{"formula": "AlCr2O6", "sg": "P42/mnm", "xc": "r2SCAN meta-GGA", "ΔEf [eV atom⁻¹]": -2.3}
{"formula": "Li2Ag2Zn2GeSiO8", "sg": "P21", "xc": "derived from HSE06, and from the study of doping limits (r2SCAN, against HSE06's band edges)", "Fermi energy range ΔEF between the two doping limits [eV]": 0.92}
{"formula": "D024 HfPt3", "xc": "r2SCAN meta-GGA", "net spin moment [μ_B/atom]": 0.0}
{"formula": "CuReO4 (copper(I) perrhenate)", "sg": "P21/c", "case": "(1 0 -3) slab", "xc": "r2SCAN+U", "E_surf [J m-2]": 0.2}
{"formula": "PtCdZn2", "sg": "I4/mmm", "xc": "r2SCAN meta-GGA", "computed bandgap [eV]": 0.0}
{"formula": "Mg5OsTe36O78", "sg": "P3", "xc": "HSE06 hybrid DFT", "computed bandgap [eV]": 1.4}
{"formula": "NaCa3SiS3", "sg": "Pban", "xc": "HSE06 hybrid DFT", "computed bandgap [eV]": 1.3}
{"formula": "Pd3Au7", "sg": "P3", "xc": "r2SCAN meta-GGA", "modulus of rigidity [GPa]": 37, "modulus of elasticity [GPa]": 103}
{"formula": "Ta3Al", "sg": "Pm-3n", "xc": "DFT (PBEsol)", "volume per atom [A^3/atom]": 17}
{"formula": "Cs8PdI6", "sg": "I4/mmm", "xc": "r2SCAN+rVV10", "modulus of rigidity [GPa]": 7, "modulus of elasticity [GPa]": 18}
{"formula": "AcVO4", "sg": "Cmcm", "case": "no spin", "xc": "r2SCAN meta-GGA", "ΔEf [eV atom⁻¹]": -3.3}
{"formula": "Pt6SnBi", "sg": "P4mm", "xc": "r2SCAN meta-GGA", "ΔEf [eV atom⁻¹]": -0.2}
{"formula": "PbIn16Se7S16", "sg": "C2", "xc": "HSEsol", "computed bandgap [eV]": 1.9}
{"formula": "InGa3As4", "sg": "P-43m", "case": "(310) surface", "xc": "r2SCAN+rVV10", "E_surf [J m-2]": 0.9}
{"formula": "WSi2N4", "sg": "R3m", "xc": "r2SCAN+rVV10", "crystal density [g/cm³]": 6.83, "decomposition energy ΔEd (compound minus competing phases) [meV/atom]": -75, "crystal binding energy relative to isolated atoms [eV atom⁻¹]": 6.47}
{"formula": "(1 0 0)-oriented RhBiSb surface", "sg": "P21/c", "xc": "r2SCAN meta-GGA", "r2SCAN molecular adsorption energy of H2 [eV]": -0.25}
{"formula": "(1 0 5)-oriented CaPtSn2 surface", "sg": "Immm", "xc": "r2SCAN meta-GGA", "E_surf [J m-2]": 0.7}
{"formula": "NiGa2Se4", "sg": "P-3m1", "xc": "r2SCAN meta-GGA", "ΔEf [eV atom⁻¹]": -0.6}
{"formula": "Ag2MnTeO6", "sg": "P-31c", "xc": "HSE06+D3", "computed bandgap [eV]": 2.4}
{"formula": "BaLa2ZnSe5", "sg": "I4/mcm", "xc": "a learned potential, on slabs that it relaxed and DFT didn't", "average surface energy of the equilibrium crystal shape from slabs relaxed with a machine-learned potential rather than DFT [J m-2]": 0.71, "fractional contribution of the dominant facet family to the Wulff surface area, using MLFF-relaxed rather than DFT-relaxed slabs [%]": 41, "equilibrium crystal shape (ECS) flatness (slabs relaxed by ML potential, not DFT)": 1.02, "elongation of the equilibrium crystal shape from slabs relaxed with a machine-learned potential rather than DFT": 1, "sphericity of the equilibrium crystal shape from slabs relaxed with a machine-learning potential rather than DFT": 0.96}
{"formula": "AuSc2GaO5", "sg": "P-6m2", "xc": "r2SCAN meta-GGA", "ΔEf [eV atom⁻¹]": -2.7}
{"formula": "Cu2HgTeI2", "sg": "Cmc21", "xc": "r2SCAN+rVV10", "compression modulus [GPa]": 33}
{"formula": "WTeSe", "sg": "P63mc", "case": "H_i defect", "xc": "r2SCAN+rVV10, against HSE06's band edges", "donor transition level below the conduction band minimum [eV]": 0.24, "acceptor energy level EA measured from the top of the valence band [eV]": 1.25, "trap depth of the deepest defect level, relative to the nearest band edge [eV]": 0.24, "E_f(H_i⁺, EF = E_VBM) [eV]": 0.70}
{"formula": "Na3Mo8N12", "sg": "C2/m", "xc": "r2SCAN meta-GGA", "net spin moment [μ_B/atom]": 0.0}
{"formula": "(0001)-oriented 1T-tantalum diselenide surface", "xc": "r2SCAN+D4", "workfunction [eV]": 4.8, "experimental value": "TaSe2 (P63/mmc): work function 5.5 eV (film, 4 layers, in-situ ultraviolet photoemission)"}
{"formula": "(0 0 1)-oriented Au2Ti6N5 surface", "sg": "P4/mmm", "xc": "r2SCAN meta-GGA", "r²SCAN adsorption energy of F [eV]": -1.73}
{"formula": "LiCoV4O8", "sg": "R-3m", "xc": "r2SCAN meta-GGA", "ΔEf [eV atom⁻¹]": -2.4}
{"formula": "Li3Ga2N3", "sg": "P3m1", "xc": "HSE06 hybrid DFT", "net spin moment [μ_B/atom]": 0.0}
{"formula": "Y2MgGeO6", "sg": "P21/c", "case": "(010) surface", "xc": "r2SCAN meta-GGA", "E_surf [J m-2]": 1.5}
{"formula": "Sc2Zr3ZnSb3", "sg": "P63/mcm", "xc": "r2SCAN+rVV10", "compression modulus [GPa]": 109}
{"formula": "(1 1 -3)-oriented NiTe3 surface", "sg": "C2/m", "case": "no spin", "xc": "r2SCAN+rVV10", "workfunction [eV]": 4.8}
{"formula": "LiMg2GaTe4", "sg": "Pmn21", "xc": "r2SCAN+rVV10", "compression modulus [GPa]": 34}